First-principles data

compound & symmetry & case & functional & formation energy from the elements [eV/atom] & lab value \\
\hline
Ca$_{3}$Bi & Pm$\bar{3}$m & - & GGA-PBE & -0.47 & - \\
LiPt$_{2}$O$_{3}$(OH)$_{3}$ & Cm & - & r²SCAN+D4 & -1.04 & - \\
B2 ScRu & Pm-3m & - & GGA-PBE & -0.51 & formation enthalpy = -89 kJ/mol (powder, direct synthesis calorimetry) \\
ZrTa7NbS & P4/nmm & - & GGA-PBE & -0.28 & - \\
LiBaBi & P2$_{1}$3 & - & r²SCAN & -0.93 & - \\
NeSi$_{3}$O$_{6}$ & R$\bar{3}$m & - & r²SCAN & -2.71 & - \\
NiHfTa$_{2}$O$_{8}$ & P2 & - & GGA-PBE & -2.62 & - \\
Li$_{2}$AgBi & F$\bar{4}$3m & - & r²SCAN+rVV10 & -0.38 & - \\
NaAuCO$_{3}$ & I4/mcm & - & r²SCAN & -1.26 & - \\
CrZrF$_{6}$ & I4/mmm & - & r²SCAN+rVV10 & -3.50 & - \\
Be$_{2}$Mo$_{3}$N$_{4}$ & P$\bar{3}$m1 & - & GGA-PBE & -0.48 & - \\
Ba2NdNbO6 & I4/m & no spin & GGA-PBE & -3.00 & - \\
Cs$_{2}$FeO$_{3}$ & Cmcm & - & r²SCAN+U & -1.54 & - \\
KMgSb & P4/nmm & - & r²SCAN+rVV10 & -0.74 & - \\
Ba$_{2}$MnTcO$_{6}$ & R$\bar{3}$m & - & r²SCAN+U & -2.52 & - \\
Ni5CuTe2 & I4/mmm & - & GGA-PBE & -0.06 & - \\
BaTi$_{6}$S$_{8}$ & P$\bar{6}$ & - & r²SCAN & -1.73 & - \\
TaRuGe & Pnma & - & r²SCAN & -0.40 & - \\
SrMnSb$_{2}$ & Pnma & - & r²SCAN & -0.77 & - \\
BaMnS$_{2}$ & Pnma & - & r²SCAN & -1.81 & - \\
BaPtSi3 & I4mm & - & GGA-PBE & -0.62 & - \\
MnFeO(AsO$_{4}$) & C2/c & - & r²SCAN+U & -1.69 & - \\
cesium magnesium hexacyanoferrate(II) & Fm$\bar{3}$m & - & r²SCAN & -0.41 & - \\
Cu2NiO4 & Fd-3m & - & r²SCAN & -0.73 & - \\